DFT results

Task: estimate the HSEsol result for NiV in Pm-3m.
Answer: calculated E_gap 0.00 eV

Q: What does DD-r²SCANH give for double perovskite Sr2AlTaO6?
A: The calculated E_gap is 6.27 eV.

Q: What does r2SCAN meta-GGA give for W8Pd in I4/mmm?
A: The calculated E_gap is 0.00 eV.

Task: estimate the HSE06 hybrid DFT result for NbHfC in P3m1.
Answer: calculated E_gap 0.00 eV

Q: What does HSE12 give for Co3Al2Si in P4/mmm?
A: The calculated E_gap is 0.00 eV.

Q: What does GLLB-SC give for otavite (CdCO3)?
A: The calculated E_gap is 5.19 eV.

Task: estimate the HSE06 hybrid DFT result for LuBiO4 in C2/c (at the lattice parameters of ScBiO4).
Answer: calculated E_gap 2.47 eV

Q: What does HSEsol give for Ag2Sb in Fm-3m (at the lattice parameters of Rh2Sb)?
A: The calculated E_gap is 0.00 eV.

Q: What does HSE03 give for CaPd2AgZn2 in P-3m1?
A: The calculated E_gap is 0.00 eV.

Q: What does HSE06 hybrid DFT give for Bi4O4TeS in Cmmm?
A: The calculated E_gap is 0.87 eV.

Q: What does SCAN give for chalcopyrite MgSiAs2?
A: The calculated E_gap is 1.49 eV.
Experiment gives MgSiAs2 (I-42d) a band gap of 1.83 eV.

Task: estimate the LAK result for AgBiS in Pnma.
Answer: calculated E_gap 0.29 eV

Q: What does HSE06 hybrid DFT give for Cs2NaLiTe2 in P-4m2?
A: The calculated E_gap is 3.09 eV.

Q: What does HSE06 hybrid DFT give for CaZn2Al in R-3m?
A: The calculated E_gap is 0.00 eV.

Q: What does OFR2 give for TiMoRuPt in Pmmm?
A: The calculated E_gap is 0.00 eV.

Task: estimate the DFT (PBEsol) result for TiSnO4 in I-4m2.
Answer: calculated E_gap 2.37 eV